1. K3Co2Br8 (R-3m): r2SCAN+U+rVV10 density of states at the Fermi energy 0.57 per eV per atom
2. PmCuMgSe3 (P2_1/m): DFT-r2SCAN formation energy -1.4 eV per atom
3. Pd4Cu3Au2 (C2/m): DFT-r2SCAN ρλ along the worst axis 14.1 ×10⁻¹⁶ Ω m²
4. orthorhombic ZnSb: r2SCAN+rVV10 shifted to the HSE06 gap static refractive index n(0) 4.33, optical permittivity ε_opt 18.8, refractive index at 589 nm 5.29, Δn(λ → ∞) 0.909, optical birefringence at 589 nm 2.237, direct optical absorption onset E_onset at 1 μm⁻¹ 0.83 eV; vs measured: refractive index 4.3 (single crystal, along c, polarised mid-infrared interference fringes)
5. Sr3NiInO6 (C2/c): r2SCAN+U modulus of rigidity 62.9 GPa, modulus of elasticity 160 GPa, Poisson ratio (ν) 0.28, mass density 5.93 g/cm^3, bulk modulus under hydrostatic loading 118 GPa, universal anisotropy factor AU 0.42
6. LaPt2O4 (I4_1/a): DFT-r2SCAN Im ε_inter at ħω = 3 eV 1.1, Im ε_inter at ħω = 5 eV 2.8
7. BaScSn (P4/nmm), 119Sn Mössbauer resonance: DFT-r2SCAN Sn isomer shift relative to CaSnO3 or SnO2 1.78 mm/s, ΔEQ(Sn) -0.38 mm/s, principal EFG component Vzz at the Sn site 4.55 ×10²¹ V/m², Sn-site field-gradient asymmetry parameter 0.00
8. ordered Cs0.5Li0.5YS2 (Cmcm): r2SCAN+rVV10 formation energy -2.1 eV per atom
9. V3NiRh4 (Pmma): DFT-r2SCAN magnetization M 0.0 μ_B/atom
10. Cs3BiV2O8 (P-3m1): DFT-r2SCAN splitting of the top two valence bands 0.07 eV
11. CsUSe2 (R-3m): r2SCAN+rVV10 density of states at the Fermi energy 0.10 per eV per atom
12. ScMg2Pd (F-43m): DFT-r2SCAN dip position in the reflection spectrum 500 nm, reflectance at the dip 41 %
13. Rb3ErNb2O8 (P-3m1): r2SCAN shifted to the HSE06 gap static refractive index n(0) 1.78, optical permittivity ε_opt 3.16, refractive index at 589 nm 1.81, Δn(λ → ∞) 0.058, optical birefringence at 589 nm 0.061, Abbe's number 41
14. UGeO4 (I41/a): r2SCAN+U magnetization M 0.0 μ_B/atom
15. Ni3S4 (C2/m): DFT-r2SCAN μ0M 0.026 T, DOS spin polarization at EF 52 %
16. BaMgRu2O8 (P-3): DFT-r2SCAN effective mass of electrons 14.00 m0
17. LiNpSbS4 (Imma): r2SCAN+rVV10 effective mass of electrons 8.10 m0
18. Mg3HfIr4 (P4/mmm): DFT-r2SCAN (remark: metallic, and in good metals electrons carry most of the heat) κel at 300 K from the Wiedemann–Franz relation 170 W/m·K, B/G ratio 1.94, longitudinal acoustic velocity 4.65 km/s, transverse wave speed cT 2.57 km/s, vm 2.87 km/s, Debye temp. 344 K, κ_min 0.88 W/m·K
19. C18H22N2O6 (C2): r2SCAN+rVV10 B/G ratio 2.58, longitudinal acoustic velocity 3.64 km/s, transverse wave speed cT 1.84 km/s, vm 2.06 km/s, Debye temp. 295 K, κ_min 0.94 W/m·K
20. La2FeC2 (Pnma): DFT-r2SCAN magnetization M 0.0 μ_B/atom
21. Ta4AuC3 (P6_3/mmc): DFT-r2SCAN nearest-neighbour Ta–C distance 2.16 angstrom, nearest-neighbour Ta–Au distance 2.91 angstrom
22. CuAl (Pnma): DFT-r2SCAN copper 3d occupation number per atom 9.7, band center ε_3d − EF of occupied Cu states -4.24 eV, aluminum 3p occupation number per atom 2.5, band center ε_3p − EF of occupied Al states -4.44 eV
23. MgPtTe2 (Immm): r2SCAN+rVV10 nearest-neighbour Pt–Te distance 2.67 angstrom, nearest-neighbour Mg–Te distance 2.87 angstrom
24. ThCd2Pb (P4/mmm): DFT-r2SCAN width of the photon-energy range with hyperbolic dispersion 0.00 eV, interband ε2 averaged over 800–2500 nm 41
25. Na2NpVO6 (C2/m): r2SCAN+U mean atoms-in-molecules (AIM) basin volume for Na 8.3 Å3, mean atoms-in-molecules (AIM) basin volume for Np 14.0 Å3, mean atoms-in-molecules (AIM) basin volume for V 6.9 Å3, mean atoms-in-molecules (AIM) basin volume for O 13.8 Å3
26. PdP2 (Pa-3): DFT-r2SCAN P–P nearest-neighbor distance 2.17 angstrom, nearest-neighbour Pd–P distance 2.41 angstrom
27. MnCoB (Pnma): DFT-r2SCAN principal EFG component Vzz at the Mn site 0.51 ×10²¹ V/m², Mn-site field-gradient asymmetry parameter 0.34, size of the Mn NMR quadrupolar coupling CQ 4.05 MHz, frequency of the uppermost Mn NQR line 1.19 MHz, principal EFG component Vzz at the Co site 4.56 ×10²¹ V/m², Co-site field-gradient asymmetry parameter 0.47
28. RbPdPuTe3 (P21/m): r2SCAN+rVV10 nearest-neighbour Pd–Te distance 2.65 angstrom, nearest-neighbour Pu–Te distance 3.04 angstrom, nearest-neighbour Rb–Te distance 3.63 angstrom
29. ScPtAg2 (I4/mmm): DFT-r2SCAN mean atoms-in-molecules (AIM) basin volume for Sc 10.3 Å3, mean atoms-in-molecules (AIM) basin volume for Pt 22.8 Å3, mean atoms-in-molecules (AIM) basin volume for Ag 17.6 Å3
30. ordered Mg0.75Zn0.25O (Pmmm): DFT-r2SCAN splitting of the top two valence bands 0.48 eV
31. K3YPu2Se6 (C2/m): r2SCAN+rVV10 shifted to the HSE06 gap static refractive index n(0) 2.19, optical permittivity ε_opt 4.81, refractive index at 589 nm 2.30, Δn(λ → ∞) 0.180, optical birefringence at 589 nm 0.249, direct optical absorption onset E_onset at 1 μm⁻¹ 2.73 eV
32. NaTb(SO4)2·H2O (P3_121): DFT-r2SCAN splitting of the top two valence bands 0.00 eV